First-principles data

1. double perovskite DyBa2SbO6, neutral O vacancy: DFT (r2SCAN) (remark: 4f moments left out) M_tot(with vacancy) − M_tot(pristine) 0.00 Bohr magnetons
2. HfSc5N5(001) slab in C2/m, monoclinic: RPA, on RPBE's structures adsorption energy of CO in the random phase approximation -3.38 eV
3. wurtzite-kesterite ZnCu2SiS4(010) slab: DFT (r2SCAN) surface energy per unit area 0.37 J m⁻²
4. In2Rh3Y(10-14) slab in P-3m1, trigonal: DFT (r2SCAN) WF 4.09 eV
5. Rh3Ni2La in P6/mmm, hexagonal, pair: Ni Rh: a learned potential, in random cells that it relaxed and DFT didn't MLIP ordering energy (MLIP-relaxed cells, no DFT relaxation) 55 meV per atom
6. InAl3As4 in P-43m: a search for surface states (r²SCAN) calculated energy depth to which empty surface states extend into the bandgap 0.50 eV, calculated extent of occupied surface states into the band gap 0.01 eV, calculated combined extension of occupied and unoccupied surface states into the gap 0.51 eV
7. La3BiO6 in R-3: DFT (r2SCAN) formation energy from the elements -3.07 eV atom⁻¹
8. barytocalcite BaCaC2O6: r²SCAN+rVV10 bulk modulus B0 67 GPa; vs lab value: bulk modulus 57 GPa (barytocalcite, monoclinic, single crystal, 300 K, high-pressure single-crystal and powder XRD)
9. orthorhombic ZnGeN2, nonmagnetic calculation: r²SCANh volume per atom 11.3 A^3/atom; vs lab value: ZnGeN2 (Pna21): volume 11.40 Å³/atom (diffraction)
10. MgZn4O5 in P3m1: r²SCAN+rVV10 bulk modulus B0 148 GPa
11. Cs4Ge3I10 in I4/mmm, tetragonal: r²SCAN+rVV10 net spin moment 0.00 μB per atom
12. InRbTe2 in I4/mcm, tetragonal: r²SCAN+rVV10 formation energy from the elements -0.90 eV atom⁻¹
13. CuNiMnO4 in P4122, (110) surface: r²SCAN+U surface energy per unit area 1.14 J m⁻²
14. MgCd16Zn7Se16S8 in Pm: HSEsol calculated VBM–CBM gap 1.98 eV
15. monoclinic Ga2S3 in Cc: hybrid DFT (HSE06) calculated VBM–CBM gap 3.12 eV; vs lab value: band gap 3.4 eV
16. Ba2La2O5 in Pbam, (010) surface: DFT (r2SCAN) (remark: on (010), next to Ba, La and O) dissociative adsorption barrier of gas-phase H2 (r2SCAN) 0.15 eV, r²SCAN barrier height ΔE‡ for dissociating adsorbed H2 0.24 eV, energy of the H2 dissociation transition state with the r2SCAN functional 0.15 eV, dissociative chemisorption energy of H2 with fragments on neighbouring sites at the r²SCAN level 0.02 eV
17. CaYO4B in Pnma, orthorhombic: hybrid DFT (HSE06) calculated VBM–CBM gap 6.07 eV
18. α-Al2O3: G0W0@r²SCAN calculated smallest vertical QP gap minus fundamental QP gap (G₀W₀ without e–h interaction) 0.00 eV
19. Pr2O2Te in I4/mmm, tetragonal: DFT (r2SCAN) formation energy from the elements -3.13 eV atom⁻¹
20. Ag(C4H6N2S)(NO3) in P21, monoclinic: r²SCAN+rVV10 shear modulus G 5 GPa, elastic modulus (E) 13 GPa
21. Ti5O8(01-1) slab in P1, triclinic: DFT (r2SCAN) surface energy per unit area 1.32 J m⁻²
22. Nb3AsTe3 in P63/m: DFT (PBEsol) net spin moment 0.00 μB per atom
23. wurtzite-derived Mg2PN3(100) slab: DFT (r2SCAN) (remark: about 1.2 eV more on a face of like energy) ionisation potential from a semi-local functional 3.79 eV, semilocal EA -0.51 eV
24. MoSi2-type ZnTi2: r²SCAN+rVV10 shear modulus G 61 GPa, elastic modulus (E) 157 GPa